Within DFT-r2SCAN, CeSc2S4 (Cmcm) is found to have an average volume per atom of 21.1 Å3/atom. CaAuIn2 (Cmcm, #63) was studied in optB86b-vdW, where its average volume per atom equals 23.6 Å3/atom. Experimentally, it has a volume of 23.29 Å³/atom (diffraction).